| crystal | space group | system | measured | method | remark | result |
|---|---|---|---|---|---|---|
| CoZr4N5 | I4/m | antiferromagnetic order between adjacent (001) planes | - | r2SCAN | doubtful | total energy with respect to the ferromagnetically initialised solution 33.66 meV per Co atom |
| Ti2SiC | P63/mmc | - | - | vdW-DF3-opt1 | doubtful | electronic DOS in a window of about ±0.2 eV centered on the Fermi energy 0.373 states/eV per atom |
| distorted-rutile niobium dioxide | I4_1/a | external pressure of 6 GPa | - | HSE06 | without LO-TO splitting | ω_max(Γ) 859 cm^-1 |
| InSiTe3 | - | sheet, -3% biaxial strain in its plane | - | TASK | - | VBM depth below vacuum 5.2 eV |
| K2CuC2O6 | Fdd2 | external pressure of 9 GPa | K2CuC2O6 (Fdd2) at ambient pressure: volume = 14.11 Å³/atom (diffraction) | PBEsol | - | volume 12 Å3/atom |
| 1T-tin diselenide | - | - | volume = 25.64 Å³/atom (diffraction) | r²SCAN+rVV10 | - | volume 26 Å3/atom |
| Mn2FeIr2CoGa2 | P-4m2 | - | - | PBEsol+SOC | - | calculated energy gap 0.0 eV |
| La6IrO12 | R-3 | ε_biax = +3% in the (0001) plane, all other strains zero | - | SevenNet-l3i5+D3(BJ) (machine-learned potential) | - | E(ε) − E(0) 22.37 meV per atom; average in-plane normal stress (+ tensile, − compressive) 6.966 GPa |